{"compound": "tetragonal Sr₂ScO₃Cl", "space_group": "P4/nmm", "method": "r2SCAN+D3(BJ)-ATM", "calculated minimum direct band gap [eV]": 4.923}
{"compound": "beta-copper(I) tetraiodomercurate(II)", "method": "RS-DDH", "calculated minimum direct band gap [eV]": 2.091, "measured": "Cu2HgI4 (I-42m): band gap = 1.96 eV (film, optical measurement)"}
{"compound": "trigonal RbTlHfF₆", "space_group": "P312", "system": "lattice parameters set to CsTlHfF₆ values", "method": "HSE06", "calculated minimum direct band gap [eV]": 6.430}
{"compound": "TiSnSe4", "space_group": "P2221", "method": "LAK", "calculated minimum direct band gap [eV]": 1.681}
{"compound": "orthorhombic PbHg₄Se₅", "space_group": "Imm2", "method": "evGW0@r2SCAN", "calculated minimum direct band gap [eV]": 1.111}
{"compound": "trigonal Zn₂SeCl₂", "space_group": "P3̄m1", "method": "rVV10", "calculated minimum direct band gap [eV]": 1.131}
{"compound": "tetragonal LiCu₂VSe₄", "space_group": "P4̄2m", "method": "r²SCAN", "calculated minimum direct band gap [eV]": 1.016}
{"compound": "rhombohedral RbBiIn₂I₆", "space_group": "R3", "method": "GGA-PBEsol", "calculated minimum direct band gap [eV]": 1.422}
{"compound": "orthorhombic germanium disulfide", "space_group": "Pna2₁", "system": "lattice parameters set to SiS₂ values", "method": "GGA-PBEsol", "calculated minimum direct band gap [eV]": 2.227}
{"compound": "tetragonal magnesium selenide", "space_group": "P4/nmm", "method": "DD-r2SCANH", "calculated minimum direct band gap [eV]": 3.737, "measured": "MgSe (zincblende, F-43m): band gap = 4.0 eV"}
{"compound": "cubic Sr₂SiGeO₆", "space_group": "Fm3̄m", "method": "HSE06", "calculated minimum direct band gap [eV]": 3.141}
{"compound": "monoclinic fluorosulfuryl azide", "space_group": "Cc", "system": "under an applied pressure of 1 GPa", "method": "HSE03", "calculated minimum direct band gap [eV]": 5.846}
{"compound": "orthorhombic K₂PtS₂", "space_group": "Immm", "method": "mBJ", "calculated minimum direct band gap [eV]": 2.477}
{"compound": "scheelite lutetium orthovanadate", "system": "under an applied pressure of 5 GPa", "method": "HSE12s", "calculated minimum direct band gap [eV]": 4.770, "measured": "LuVO4 (I41/amd) at ambient pressure: band gap = 3.87 eV (luminescence excitation spectra)"}
{"compound": "AsSeBr", "space_group": "P3m1", "method": "HSE06+D3(BJ)", "calculated minimum direct band gap [eV]": 1.590, "hole conductivity effective mass (directional harmonic mean) [m0]": 0.705}
{"compound": "orthorhombic ordered Mg₀.₅Hg₀.₅Te", "space_group": "Pmn2₁", "system": "under an applied pressure of 3 GPa", "method": "HSE06", "calculated minimum direct band gap [eV]": 1.562}
{"compound": "monoclinic NaTaOCl₄", "space_group": "C2", "system": "(100) in-plane biaxial strain of -2.4%, no out-of-plane cell relaxation", "method": "rVV10", "calculated minimum direct band gap [eV]": 2.692}
{"compound": "27R-silicon carbide", "system": "-1.6% equibiaxial strain in (0001)", "method": "GFN1-xTB (tight binding)", "calculated minimum direct band gap [eV]": 3.033, "measured": "unstrained SiC (3C, F-43m): smallest direct gap = 6.0 eV (298 K)"}
{"compound": "rhombohedral ordered Al₀.₅Ga₀.₅N", "space_group": "R3m", "system": "+0.8% equibiaxial strain in (0001)", "method": "HSE06", "calculated minimum direct band gap [eV]": 3.841}
{"compound": "NaAuSnSe2", "space_group": "P2/c", "method": "HSE06", "calculated minimum direct band gap [eV]": 2.180}
{"compound": "trigonal AlInWO₆", "space_group": "P312", "system": "(101̄0) in-plane biaxial strain of +2%, no out-of-plane cell relaxation", "method": "r2SCAN+D3(BJ)", "calculated minimum direct band gap [eV]": 2.789}
{"compound": "monoclinic Ca₂Cd₃Se₄Te", "space_group": "Cm", "system": "ε = +2.25% along [100], all other strain components zero", "method": "HSE06", "calculated minimum direct band gap [eV]": 1.986, "E_strained − E_unstrained [meV per atom]": 3.444, "stress along the uniaxial loading direction (positive for tension) [GPa]": 1.781}
{"compound": "rhombohedral ordered Cd₀.₇₅Zn₀.₂₅Se", "space_group": "R3m", "system": "under an applied pressure of 1 GPa", "method": "HSE06", "calculated minimum direct band gap [eV]": 1.596}
{"compound": "monoclinic Rb₃BAs₂", "space_group": "C2/c", "method": "HSE06", "calculated minimum direct band gap [eV]": 2.381}